L12 YPd3 in Pm-3m was studied in DFT-HSE06, where its total magnetic moment per atom equals 0.0 μB per atom. Within DFT-PBEsol, honeycomb Na₂IrO₃ is found to have a total magnetic moment per atom of 0.2 μB per atom. Within r2SCAN+D3, BaFe12O19 in P63/mmc (remark: D3 may have made this false) is found to have a total magnetic moment per atom of 0.6 μB per atom. Experiment gives it a saturation moment per atom of 0.613 μB. Within DFT-HSE06, h-LuMnO₃ in P6₃cm is found to have a total magnetic moment per atom of 0.3 μB per atom. LaNi12B6 in Cmc21 was studied in rVV10, where its total magnetic moment per atom equals 0.0 μB per atom. CeN in Fm-3m was studied in DFT-PBE, where its total magnetic moment per atom equals 0.2 μB per atom. Within DFT-r2SCAN, half-Heusler MnPtSn in F4̄3m is found to have a total magnetic moment per atom of 1.3 μB per atom. Measurements on it find a saturation moment per atom of 1.17 μB (C1b). Within HSE06+D3, CoF2 in P42/mnm (remark: D3 may have made this false; in its own antiferromagnetic order) is found to have a total magnetic moment per atom of 0.0 μB per atom. pyrite-type MnTe2 in Pa-3 was studied in revPBE (remark: in its own antiferromagnetic order), where its total magnetic moment per atom equals 0.0 μB per atom. KFeO₂ in Pbca was studied in LAK (remark: in its own antiferromagnetic order), where its total magnetic moment per atom equals 0.0 μB per atom. Within PBE+D3, cubic Laves phase LuFe₂ is found to have a total magnetic moment per atom of 1.0 μB per atom. Experiment gives it a saturation moment per atom of 0.99 μB (C15). BaNiF₄ in Cmc2₁ was studied in DFT-r2SCAN (remark: in its own antiferromagnetic order), where its total magnetic moment per atom equals 0.0 μB per atom. Fe₂MnGa in Fm3̄m was studied in LAK, where its total magnetic moment per atom equals 2.4 μB per atom. NaCl-type TmTe (4f electrons treated as valence) was studied in PBE0 (remark: in its own antiferromagnetic order), where its total magnetic moment per atom equals 0.0 μB per atom. Within r2SCAN+rVV10, WCl₄ in C2/m is found to have a total magnetic moment per atom of 0.0 μB per atom. Within r2SCAN+D4, LaRu4P12 in Im-3 is found to have a total magnetic moment per atom of 0.0 μB per atom. Within HSEsol, EuIrGe₃ in I4mm (remark: in its own antiferromagnetic order) is found to have a total magnetic moment per atom of 0.0 μB per atom. In the lab, it shows a saturation moment per atom of 1.4 μB (single crystal, in a saturating field, high-field magnetization). Within PBE+U, delta-MoN in P63mc (remark: in its own antiferromagnetic order) is found to have a total magnetic moment per atom of 0.0 μB per atom. Nb₅Ge₃ in I4/mcm was studied in PBE+D3, where its total magnetic moment per atom equals 0.0 μB per atom. Ti₃SiC₂ in P6₃/mmc was studied in r2SCAN+rVV10, where its total magnetic moment per atom equals 0.0 μB per atom. Within r2SCANh, B2 HfCo in Pm3̄m is found to have a total magnetic moment per atom of 0.5 μB per atom. Within optB88-vdW, Ca2Fe2O5 in Pnma (remark: in its own antiferromagnetic order) is found to have a total magnetic moment per atom of 0.0 μB per atom. Within r2SCANh, Heusler Co₂FeGe is found to have a total magnetic moment per atom of 1.5 μB per atom. In the lab, it shows a saturation moment per atom of 1.435 μB (full-Heusler). thiospinel CuRh₂S₄ was studied in r2SCAN+D3, where its total magnetic moment per atom equals 0.0 μB per atom. Within DFT-HSE06, B2 RuAl in Pm-3m is found to have a total magnetic moment per atom of 0.1 μB per atom. Within DFT-PBEsol, CeB6 in Pm-3m is found to have a total magnetic moment per atom of 0.1 μB per atom. La₄Cu₆MnS₁₀ in P1̄ was studied in DFT-PBE, where its total magnetic moment per atom equals 0.2 μB per atom. α-Dy was studied in DFT-PBE (remark: 4f moments left out), where its total magnetic moment per atom equals 0.0 μB per atom. Experiment gives it a saturation moment per atom of 10.4 μB (hexagonal). Within PBE0, Ba2NiWO6 in Fm-3m (remark: in its own antiferromagnetic order) is found to have a total magnetic moment per atom of 0.0 μB per atom. orthorhombic GdFeO₃ was studied in PBE+U (remark: in its own antiferromagnetic order), where its total magnetic moment per atom equals 0.0 μB per atom. When GdFeO3 (Pnma) is measured, the saturation moment per atom is 0.0098 μB (orthoferrite, in a saturating field, weak ferromagnetic moment of canted antiferromagnet). Within OFR2, B2 ZrIr is found to have a total magnetic moment per atom of 0.0 μB per atom. Within BEEF-vdW, Yb₂Ti₂O₇ in Fd3̄m is found to have a total magnetic moment per atom of 0.2 μB per atom.